DFT results

We ran r²SCAN on AgCuAl₂S₄ (space group I4̄2m) and found that its compression modulus is 81 GPa.
When corundum-type Tl₂O₃ is calculated with r²SCAN, the compression modulus is 130 GPa. In the lab, Tl2O3 (cubic bixbyite-type, Ia-3) shows a bulk modulus of 156 GPa (300 K, high-pressure angle-dispersive powder XRD).
We ran r²SCAN on Fe₁₄CoGe (space group Cmmm) and found that its compression modulus is 174 GPa.
We ran r²SCAN on Ca₂MnGaO₅ (space group Pnma) and found that its compression modulus is 140 GPa.
We ran r²SCAN on FeSb₄ (space group C2/m) and found that its compression modulus is 58 GPa.
When zircon-type ScVO₄ (space group I4₁/amd) is calculated with r2SCAN+rVV10, the compression modulus is 169 GPa. Experimentally, it has a bulk modulus of 178 GPa (zircon, 300 K, high-pressure powder XRD).
We ran r²SCAN on SrSn₃ (space group R3̄m) and found that its compression modulus is 29 GPa.
We ran r²SCAN on NaCaBiF₆ (space group P3) and found that its compression modulus is 83 GPa.
When WAl₅ (space group P6₃22) is calculated with r²SCAN, the compression modulus is 140 GPa.
When BiAlTeO₆ (space group P3̄1c) is calculated with r2SCAN+rVV10, the compression modulus is 159 GPa.
When CeO (space group Fm3̄m) is calculated with r²SCAN, the compression modulus is 123 GPa.
We ran r²SCAN on Cd₂Sn₃O₈ (space group C2/m) and found that its compression modulus is 117 GPa.
When V₈O (space group P1̄) is calculated with r2SCAN+rVV10, the compression modulus is 212 GPa.
When HoPt (space group Pnma) is calculated with r²SCAN, the compression modulus is 117 GPa.
We ran r2SCAN+rVV10 on Sr₂AuIn₃ (space group Cm) and found that its compression modulus is 49 GPa.
When Sc₅Sb₄S (space group I4/m) is calculated with r2SCAN+rVV10, the compression modulus is 77 GPa.
When Sc₆SbSe₅ (space group C2/m) is calculated with r²SCAN, the compression modulus is 84 GPa.
We ran r²SCAN on α-BeH₂ and found that its compression modulus is 27 GPa.
We ran r2SCAN+rVV10 on Ga₂Se₅ (space group C2/m) and found that its compression modulus is 24 GPa.
When NaCr₂Te₄ (space group P2/m) is calculated with r²SCAN, the compression modulus is 28 GPa.
When Sr₇Au₅ (space group C2/m) is calculated with r²SCAN, the compression modulus is 30 GPa.
When Er₂GaSe (space group Cmcm) is calculated with r2SCAN+rVV10, the compression modulus is 86 GPa.
When Y₃CBi (space group Pm3̄m) is calculated with r²SCAN, the compression modulus is 79 GPa.
We ran r2SCAN+U on V(PO₄)(OH) (space group P1̄) and found that its compression modulus is 84 GPa.
When Er₇Ni₂Te₂ (space group Imm2) is calculated with r2SCAN+rVV10, the compression modulus is 69 GPa.
When Tc₈Rh (space group I4/mmm) is calculated with r²SCAN, the compression modulus is 318 GPa.
We ran r2SCAN+rVV10 on CsI₂F (space group P4/mmm) and found that its compression modulus is 20 GPa.
We ran r2SCAN+rVV10 on Y₄ZnTe₃ (space group Cmcm) and found that its compression modulus is 64 GPa.
When Li3YAs2 (space group P-3m1) is calculated with r²SCAN, the compression modulus is 58 GPa.
When Ac₂HgO₂ (space group I4/mmm) is calculated with r²SCAN, the compression modulus is 54 GPa.
We ran r²SCAN on PdAu₂Pb₂ (space group C2/c) and found that its compression modulus is 86 GPa.
We ran r2SCAN+rVV10 on K₂CeAg₂S₄ (space group C2/m) and found that its compression modulus is 41 GPa.